{"formula": "barium chromate", "sg": "Pnma", "xc": "DFT-PBEsol", "V/N [Å3/atom]": 15.0, "experiment": "volume 15.38 Å³/atom (diffraction)"}
{"formula": "Pd3Al5", "sg": "Pmmm", "case": "constrained to the Ag3Al5 lattice", "xc": "DFT (LDA)", "calculated band gap [eV]": 0.00}
{"formula": "ordered AlP0.625As0.375", "sg": "Amm2", "case": "constrained to the Al8P5Sb3 lattice", "xc": "DFT-PBEsol", "calculated minimum direct band gap [eV]": 1.471}
{"formula": "SnSi5C6", "sg": "R3", "xc": "WC", "harmonic average of the effective mass of holes over crystal directions [m_0]": 0.648}
{"formula": "SrCu3O4", "sg": "Pm-3n", "xc": "DFT-r2SCAN", "V/N [Å3/atom]": 11.4}
{"formula": "Ga2Al4P3Sb3", "sg": "P-4m2", "xc": "PET-MAD-S 1.6+D3(BJ) (machine-learned potential)", "V/N [Å3/atom]": 24.2}
{"formula": "NbTa2Ge2Si4", "sg": "Fmm2", "xc": "vdW-DF3-opt1", "formation enthalpy [eV/atom]": -0.34}
{"formula": "YWO4", "sg": "Cmmm", "xc": "DFT-PBEsol", "V/N [Å3/atom]": 12.9}
{"formula": "Ca2Ni6Cu3Ag", "sg": "Imm2", "xc": "MACE-MPA-0 (machine-learned potential)", "V/N [Å3/atom]": 14.9}
{"formula": "YHf4Co5", "sg": "P4/mmm", "xc": "DFT-r2SCAN", "remark": "doubtful: two programs disagree under PBEsol", "589 nm refractive index": 3.220, "absorption index k at 589 nm": 2.567, "193 nm refractive index": 1.513, "absorption index k at 193 nm": 2.687}
{"formula": "MnAl6", "sg": "Cmcm", "case": "+1.2% shear strain between [001] and [100]", "xc": "HISS", "density of electronic states g(E) within roughly 0.4 eV on either side of the Fermi level [states/eV per atom]": 0.204}
{"formula": "Zr2WAg", "sg": "P4/mmm", "xc": "DFT-PBEsol", "density of electronic states g(E) within roughly 0.2 eV on either side of the Fermi level [states/eV per atom]": 0.884, "⟨vF⟩ [10⁵ m/s]": 3.788}